Simulation summary

(100)-oriented tetragonal Cd₂ZnTe₃ surface in I4̄m2, 6.7 Å film by revPBE+D3(BJ) (remark: doubtful: it includes the strain energy of another functional's geometry) -> surface formation energy 0.53 J/m^2
trigonal HfZrCN in P3m1 by PET-MAD-S 1.6 (machine-learned potential) -> G_VRH 141.2 GPa, VRH Young's modulus 349.5 GPa, second-order elastic constant C11 440.4 GPa, second-order elastic constant C12 114.8 GPa, second-order elastic constant C13 96.07 GPa, second-order elastic constant C33 502.7 GPa
orthorhombic boron nitride (BN) in Fmm2, ultrathin sheet, 2 layers by DFT (LDA) -> cleavage energy E_cl 0.32 J/m^2
Ni3C in R-3c, Au substituting for Ni, 1 in 24 by DFT (r2SCAN) -> substitution energy 1.64 eV
(010)-oriented orthorhombic TiTaAl₄ surface in Amm2, 9.7 Å film by DFT (PBEsol) -> ⟨d_NN⟩ 2.723 Å, film thickness (nucleus to nucleus) 8.065 Å, shortest interatomic distance 2.662 Å
rhombohedral TiFeI₆ in R3, ultrathin sheet, 2 layers by rVV10 -> cleavage energy E_cl 0.34 J/m^2
CuAu-type NaBi, neutral bismuth interstitial, 32-atom cell by DFT (PBEsol) -> maximum host-atom displacement 1.088 Å
zeta-Nb₄C₃, nitrogen at the carbon position (site 2 of 2), 1 in 12 by RPBE -> mean density of states in a window of roughly ±0.4 eV centred on E_F 0.335 states/eV per atom
InGaAl2O6 in R3, Zn substituting for Al (site 2 of 2), 1 in 8 by DFT (PBE) -> total spin moment m_s of the cell 1 Bohr magnetons, max. atomic spin moment m_s 0.109 Bohr magnetons
rhombohedral Bi in R-3m, (11-20) surface, 9.2 Å film by DFT (PBE) -> surface formation energy 0.31 J/m^2; vs expt.: Bi (phase not stated): mean surface energy 0.55 J/m² (523 K)
IrV, film with its surfaces parallel to the (110) planes, about 8 Å thick, with Pt for the outermost Ir by DFT (PBE) -> net spin moment 0.15 μB/atom
monoclinic Nb₃S₂O₂ in Pm, phosphorus at the sulfur position (site 3 of 4), 25% P by DFT (r2SCAN) -> mean density of states in a window of roughly ±0.4 eV centred on E_F 0.430 states/eV per atom
rhombohedral ordered AlP₀.₅Sb₀.₅ in R3m by DFT (r2SCAN) -> lattice parameter a 4.113 Å, unit-cell parameter c 20.27 Å, ρ 3.467 g/cm³, ⟨d_NN⟩ 2.452 Å, shortest interatomic distance 2.372 Å
ordered Sn₀.₅Ge₀.₅Te₀.₇₅Se₀.₂₅, ultrathin sheet by DFT (PBEsol) (remark: doubtful) -> VBM depth below vacuum 4.04 eV
monoclinic ordered Al₁.₅In₀.₅O₃ in Pc by DFT (PBE) (remark: doubtful) -> orientationally averaged effective hole mass (harmonic average) 2.540 m_0
monoclinic Al₈C₃Si₂Ge in Cm by PET-MAD-S 1.6 (machine-learned potential) -> cell volume per atom 15.9 A^3/atom
hexagonal Ti₆BSi₂ in P6̄2m by DFT (LDA) -> mean density of states in a window of roughly ±0.4 eV centred on E_F 0.711 states/eV per atom
monoclinic Mg₅ZnO₆ in P2/m, neutral oxygen vacancy defect (site 3 of 4), 24-atom cell, from the pure elements by rSCAN (remark: doubtful: it includes the strain energy of another functional's geometry) -> formation enthalpy 6.16 eV
(001)-oriented anti-rutile dititanium nitride surface, 7.6 Å film by DFT (r2SCAN) -> mean density of states in a window of roughly ±0.2 eV centred on E_F 0.854 states/eV per atom
orthorhombic dinickel silicide (Ni₂Si) in Pnma, (010)-oriented surface, 7.4 Å film by DFT (PBE) (remark: doubtful: it includes the strain energy of another functional's geometry) -> surface formation energy 1.88 J/m^2
triclinic Se₂S in P1 by HSE06@PBE -> computed band-gap energy 1.61 eV
BaSrSi4 in P-3m1 by DFT (r2SCAN) -> mean density of states in a window of roughly ±0.4 eV centred on E_F 0.228 states/eV per atom
(100)-oriented tetragonal LaAgAl₃ surface in I4mm, 13.1 Å film by DFT (LDA) (remark: doubtful) -> mean density of states in a window of roughly ±0.2 eV centred on E_F 0.460 states/eV per atom
orthorhombic rhodium ditelluride (RhTe₂) in Pnnm, (100)-oriented surface, 10.8 Å film by revPBE -> E_vac − E_F 4.37 eV
(100)-oriented orthorhombic PdNiGe₂ surface in Pmn2₁, 5.2 Å film by DFT (PBEsol) -> mean density of states in a window of roughly ±0.2 eV centred on E_F 0.431 states/eV per atom
TiMoSi in Ima2, Al substituting for Si, 1 in 8 by DFT (r2SCAN) -> lattice parameter a 4.966 Å, cell length b 6.042 Å, unit-cell parameter c 5.966 Å, mean dopant–neighbour distance over the 10 closest atoms 2.584 Å, volume change per atom 0.874 %
GeBi₂Te₄, neutral bismuth antisite on the tellurium site (next to 3 Ge) in a sheet, under +1% of biaxial strain in its plane, 28-atom cell by vdW-DF-C09 (remark: doubtful) -> E_vac − E_F 4.84 eV
β-zirconium nitride chloride by DFT (LDA) -> cell volume per atom 16.4 A^3/atom; vs expt.: volume 17.29 Å³/atom (diffraction)
Hg3STe2 in P3m1, (11-20) surface, 8.9 Å film by DFT (PBEsol) (remark: doubtful: the cells may differ in a second way, such as a distortion that only some of them made, so their differences needn't come from the stated change) -> E_vac − E_CBM 4.42 eV
rhombohedral ordered Ge₀.₅Sn₀.₅S₀.₅Se₀.₅ in R3m, neutral tin vacancy defect, 28-atom cell by DFT (PBEsol) -> mean outward NN displacement Δr around the defect 0.080 Å, maximum host-atom displacement 0.180 Å
(112̄0)-oriented trigonal Cs₄RhCuC₄ surface in P3̄m1, 11.2 Å film by DFT (LDA) (remark: doubtful: it includes the strain energy of another functional's geometry) -> surface formation energy 0.37 J/m^2
tetragonal Ta₂W in P4/mmm by EAM (force field) -> cell volume per atom 17.2 A^3/atom